r2SCAN run on LiBr (P4_2/mnm, tetragonal) (remark: without LO-TO splitting) finished: highest zone-center phonon frequency = 367 cm⁻¹ [experiment: LiBr (Fm-3m): highest zone-centre phonon = 170 cm⁻¹ (film, far-infrared transmission)]
r2SCAN run on Sr3Ag2Mg2P4 (P-3m1, trigonal) (remark: without LO-TO splitting) finished: highest zone-center phonon frequency = 345 cm⁻¹
HSE06 run on K4Cu4SeS3 (Imm2, orthorhombic), -2.4% equibiaxial strain in (010) (remark: without LO-TO splitting) finished: highest zone-center phonon frequency = 339 cm⁻¹
r2SCAN run on Cu3N (Pm-3m), +0.75% biaxial strain in the (001) plane (remark: without LO-TO splitting) finished: highest zone-center phonon frequency = 683 cm⁻¹ [experiment: Cu3N (cubic anti-ReO3, Pm-3m): highest zone-centre phonon = 629.1 cm⁻¹ (film, FTIR reflectivity and transmissivity)]
GFN1-xTB (tight binding) run on Cu8Ga (I4/mmm, tetragonal) (remark: without LO-TO splitting) finished: highest zone-center phonon frequency = 147 cm⁻¹
SevenNet-l3i5 (machine-learned potential) run on cubic BaSi2, uniaxial strain ∥ [001]: +1.5% (remark: without LO-TO splitting) finished: highest zone-center phonon frequency = 236 cm⁻¹ [experiment: BaSi2 (orthorhombic, Pnma): highest zone-centre phonon = 486 cm⁻¹ (film, Raman microscopy)]
r2SCAN+D3(BJ) run on CrIrS (Cmcm, orthorhombic) (remark: without LO-TO splitting) finished: highest zone-center phonon frequency = 375 cm⁻¹
MACE-MPA-0+D3(BJ) (machine-learned potential) run on Ga2PAs (P3m1, trigonal), +2.25% [11-20]/[1-100] shear strain (remark: without LO-TO splitting) finished: highest zone-center phonon frequency = 365 cm⁻¹
r2SCAN run on GaBAs2 (P-4m2, tetragonal), at a pressure of 6 GPa (remark: without LO-TO splitting) finished: highest zone-center phonon frequency = 646 cm⁻¹
r2SCAN+rVV10 run on Zr3STe5 (P3m1, trigonal) (remark: without LO-TO splitting) finished: highest zone-center phonon frequency = 277 cm⁻¹
HSE12s run on ZrTiPbS2 (Cmcm) (remark: without LO-TO splitting) finished: highest zone-center phonon frequency = 400 cm⁻¹
MACE-MPA-0 (machine-learned potential) run on hcp Ru, uniaxial strain ∥ [0001]: +3% (remark: without LO-TO splitting) finished: highest zone-center phonon frequency = 165 cm⁻¹
HSE06 run on Li2HfBr2I4 (C2/m) (remark: without LO-TO splitting) finished: highest zone-center phonon frequency = 297 cm⁻¹
PBEsol run on monoclinic ZrO2, at a pressure of 15 GPa (remark: without LO-TO splitting) finished: highest zone-center phonon frequency = 751 cm⁻¹ [experiment: ZrO2 (monoclinic, P21/c) at ambient pressure: highest zone-centre phonon = 757 cm⁻¹ (highest Raman-active mode, Raman spectroscopy)]
HSE06 run on ZrMn2 (I4/mmm, tetragonal), at the lattice parameters of VMn2 (remark: without LO-TO splitting) finished: highest zone-center phonon frequency = 396 cm⁻¹
PBEsol run on Cd2Mn2SeTe3 (P3m1), on the lattice of Cd2Zn2SeTe3 (remark: without LO-TO splitting) finished: highest zone-center phonon frequency = 210 cm⁻¹
PET-OMat-S (machine-learned potential) run on ScTiPt2 (P4/mmm, tetragonal) (remark: without LO-TO splitting) finished: highest zone-center phonon frequency = 269 cm⁻¹
PBEsol run on SrCuO6I (P312), +1.5% uniaxial strain along [1-100] (remark: without LO-TO splitting) finished: highest zone-center phonon frequency = 678 cm⁻¹
LDA run on PbTe (P6_3/mmc, hexagonal), uniaxial strain ∥ [11-20]: -0.8% (remark: without LO-TO splitting) finished: highest zone-center phonon frequency = 112 cm⁻¹ [experiment: unstrained PbTe (Fm-3m): highest zone-centre phonon = 31.69 cm⁻¹ (300 K, zone-centre TO phonon)]
PBEsol run on BaSr2ZnSi2O8 (P-3m1, trigonal), -0.75% equibiaxial strain in (11-20) (remark: without LO-TO splitting) finished: highest zone-center phonon frequency = 1003 cm⁻¹
r2SCAN run on Al2Tl2SSe3 (P3m1) (remark: without LO-TO splitting) finished: highest zone-center phonon frequency = 392 cm⁻¹
PBEsol run on NbFe2In (Fm-3m, cubic) (remark: without LO-TO splitting) finished: highest zone-center phonon frequency = 255 cm⁻¹
EAM (force field) run on TiTaCu (P4/nmm, tetragonal), at a pressure of 9 GPa (remark: without LO-TO splitting) finished: highest zone-center phonon frequency = 280 cm⁻¹
HSE06 run on CaCuF4 (P2_1/c, monoclinic) (remark: without LO-TO splitting) finished: highest zone-center phonon frequency = 510 cm⁻¹